First-principles data

Compound & Symmetry & System & lab value & Theory & Remark & Result \\
\hline
Hf-Ti-Pd-Cu compound Hf2Ti2PdCu & Cmmm & ε_biax = -2.4% in the (001) plane & - & CHGNet 0.3.0 (machine-learned potential) & doubtful: it relaxed to a cell whose proportions differ from the given one's by over 8% & atomic volume 17.4 Å3/atom \\
Ag-Co-Al compound Ag3Co3Al & R3m & nonmagnetic calculation & - & v2-sregTM & - & calculated band gap 0.00 eV \\
ordered Ba0.5Sr0.5Tl2Se2 & P2/m & - & - & LDA & - & hole effective mass (harmonic mean over directions) 0.330 m_e \\
LaYSbAs & R3m & - & - & GGA-PBEsol & - & ΔEf -1.38 eV atom⁻¹ \\
K2Ca2SbBi & P4mm & - & - & GGA-PBEsol & - & ΔEf -0.75 eV atom⁻¹ \\
Mn6NiBi2 & P-62m & -3% biaxial strain in the (10-10) plane & - & HSE03 & - & calculated band gap 0.00 eV \\
VS (vanadium(II) sulfide) & I41md & - & - & GGA-PBEsol & - & DOS near EF (about ±0.2 eV) 0.849 states/eV per atom; average band velocity magnitude at EF 2.775 10⁵ m/s; VRH shear modulus G 118.9 GPa; E_VRH 294.4 GPa; elastic tensor component C11 362.9 GPa; elastic tensor component C12 114.0 GPa \\
Mn4Pd8MgZnBi2 & C2/m & - & - & r²SCAN & - & lowest ω_opt(Γ) (< 0 if imaginary) 43.77 cm-1 \\
double perovskite ZnUBa2O6 & - & ε_biax = +4.5% in the (001) plane & unstrained ZnUBa2O6 (Fm-3m): highest zone-centre phonon 762 cm⁻¹ (powder, Raman) & GGA-PBEsol & without LO-TO splitting & top zone-centre optical mode 731 cm-1 \\
Mg-Co compound MgCo2 & Fd-3m & ferromagnetic alignment & - & PBEsol+SOC & - & total magnetic moment per atom 0.92 μB per atom \\
NpAsTe & P4/nmm & under uniaxial strain of +3% in the [001] direction & unstrained NpAsTe (ZrSiS type, P4/nmm): a = 4.23, c = 8.982 Å & GGA-PBEsol & - & lattice parameter a 4.019 Å; lattice parameter c 8.955 Å; density 10.09 g/cm³; mean distance to the closest neighbouring atom 2.963 Å; shortest bond length from As to its first coordination sphere 2.842 Å; first-shell As bond distance (max.) 2.992 Å \\
sodium lutetium cobalt oxide (NaLuCo4O8) & F-43m & - & - & GGA-PBEsol & - & conduction-band effective mass 0.89 m_e \\
Ga2AlBN4 & P-6m2 & - & - & vdW-DF3-opt1 & - & conduction-band effective mass 0.33 m_e \\
Ag2Pb3 & P63/mmc & - & - & GGA-PBEsol & - & atomic volume 26.2 Å3/atom \\
cesium technetium fluoride (CsTcF6) & R-3m & - & - & GGA-PBEsol & doubtful: the average over energy may be far from the value at the Fermi level itself, and can even change the other way & DOS near EF (about ±0.2 eV) 1.924 states/eV per atom \\
LaLuAu2O6 & R32 & - & - & GGA-PBEsol & - & atomic volume 13.1 Å3/atom \\
TiCa2O3F2 & P4/nmm & - & - & r²SCAN & - & hole effective mass (harmonic mean over directions) 1.413 m_e \\
Be3Hg2Se3Te2 & Cm & under uniaxial strain of +1% in the [010] direction & - & GW (G0W0@r2SCAN) & - & calculated band gap 1.54 eV \\
Sn2Zn2SeTe3 & Cm & - & - & PET-MAD-S 1.6 (machine-learned potential) & without LO-TO splitting & top zone-centre optical mode 183 cm-1 \\
Pt2Ni3Pb4 & P3m1 & - & - & HSE & - & calculated band gap 0.00 eV \\
ordered Hf0.5Zr0.5STe & - & nanosheet & - & LDA & - & E_vac − EF 5.29 eV \\
ZrB12 (zirconium dodecaboride) & Fm-3m & - & a = 7.399 Å (cubic UB12-type, single crystal, 97 K, single-crystal XRD), density 3.63 g/cm³ (cubic, from X-rays) & r²SCAN & - & lattice parameter a 7.392 Å; density 3.634 g/cm³; mean distance to the closest neighbouring atom 1.762 Å \\
infinite-layer NiLaO2 & - & under an applied pressure of 10 GPa & - & GGA-PBEsol & doubtful & atomic volume 12.0 Å3/atom \\
Cu-Zn compound Cu4Zn5 & I4/mmm & - & - & GGA-PBEsol & - & DOS near EF (about ±0.2 eV) 0.211 states/eV per atom \\
Ba-Sr-Cu-In compound Ba2SrCu3In9 & Fmm2 & - & - & PET-MAD-S 1.6 (machine-learned potential) & - & ΔEf -0.42 eV atom⁻¹ \\
NaCl-type sodium hydride & - & - & - & GW (G0W0@PBE) & - & calculated minimum vertical band gap 7.031 eV \\
Hg-Pd-Ga-Al compound Hg3PdGa2Al3 & P-62m & - & - & r²SCAN & - & atomic volume 19.0 Å3/atom \\
BaPtSi & P213 & on the lattice of BaRhSi & - & GGA-PBEsol & - & DOS near EF (about ±0.4 eV) 0.294 states/eV per atom \\
Cu-Al compound Cu3Al & P63/mmc & - & - & r²SCAN & - & lattice parameter a 5.159 Å; lattice parameter c 4.188 Å; density 7.488 g/cm³; mean distance to the closest neighbouring atom 2.566 Å; shortest bond length from Cu to its first coordination sphere 2.563 Å; first-shell Cu bond distance (max.) 2.596 Å \\
NiMn2O2F5 & P-1 & - & - & PBE+U & - & largest local magnetic moment (spin contribution) 3.890 μB \\
Pd-Al compound Pd8Al & I4/mmm & - & - & HSE & doubtful: it includes the strain energy of another functional's geometry & ΔEf -0.39 eV atom⁻¹ \\
Ru3PtNi2 & Cmmm & - & - & SevenNet-0 (machine-learned potential) & without LO-TO splitting & top zone-centre optical mode 225 cm-1 \\